Simulation summary

At the PBE level, HfZrN2 in P4/mmm shows a density of 10.39 g cm⁻³, a mean NN distance of 2.282 Å, an a-axis length of 3.227 Å, a c-axis length of 4.569 Å and an average of the 6 shortest interatomic distances from the Zr site of 2.283 Å.

At the MACE-MPA-0 (machine-learned potential) level, BaMo6S8 in R-3 (-1% biaxial strain in the (0001) plane) shows a volume per atom of 20 Å^3/atom. As measured, unstrained BaMo6S8 (R-3) has a volume of 19.54 Å³/atom (177 K, diffraction).

At the HSE06@PBE level, K2P4S7 in C2/c shows a calculated smallest valence-to-conduction band gap at the same k-point of 2.508 eV.

According to r2SCAN+D3(BJ), a 2D sheet of Ga4S2SeTe (+2% in-plane biaxial strain) has a m_h* (harmonic average over directions) of 0.234 m₀, a strain energy E_s of 7.024 meV per atom and a mean in-plane 2D stress (positive = tensile) of 1.829 N/m.